Computed values

When Nb2ZrPdSi4 (Pm) is calculated with rev-vdW-DF2, the D(E) averaged from about 0.2 eV below to about 0.2 eV above E_F is 0.548 states/eV per atom.

We ran PBEsol on ScCu2InO4 (C2/m) (remark: doubtful) and found that its ε_s is 11.3.

When InGaS2 (P-6m2) is calculated with r²SCAN+D3(BJ), the hole eff. mass (directional harmonic avg.) is 0.422 m_0.

When ordered In0.5Ga0.25Al0.25Sb (Cm) is calculated with r2SCAN, the atomic volume is 32.1 Å³ per atom.

When HfVO4 (P-4m2) is calculated with LDA, the D(E) averaged from about 0.2 eV below to about 0.2 eV above E_F is 0.314 states/eV per atom, the degree of spin polarisation around E_F is 96.97 % and the largest local spin magnetic moment μ_spin is 0.817 μ_B.

When LiCoPO4 (lithium cobalt phosphate) (I-4) is calculated with PBE, the largest local spin magnetic moment μ_spin is 2.707 μ_B. When LiCoPO4 (Pnma) is measured, the ordered moment is 3.54 μB (for Co, at a low temperature, by neutron diffraction, on a single crystal).

When rutile germanium dioxide (rutile-type starting structure) is calculated with GW (G₀W₀@PBE), the calculated smallest direct gap is 3.265 eV. As measured, it has a band gap of 4.68 eV (rutile).

We ran LDA on Cu2SnPAs (P4mm) and found that its calculated bandgap energy is 0.00 eV.

We ran PBEsol on MgZnSi2O6 (R3) and found that its softest optical mode frequency at q = 0 (negative if unstable) is 154.0 cm^-1.

When CdZnSeS (Pmm2) (-3% biaxial strain in the (001) plane, other dimensions held) is calculated with PBE0+D4, the calculated smallest direct gap is 2.698 eV. When Cd0.5Zn0.5S0.5Se0.5 (wurtzite, P63mc) is measured, the band gap is 2.45 eV (film, 300 K, optical transmission).

We ran PBEsol on Al3PAs2 (Imm2) and found that its ΔE_f is -0.48 eV/atom.

We ran r2SCAN on SnCdS2 (P4/mmm) (keeping the SnGeS2 lattice) and found that its D(E) averaged from about 0.2 eV below to about 0.2 eV above E_F is 0.159 states/eV per atom.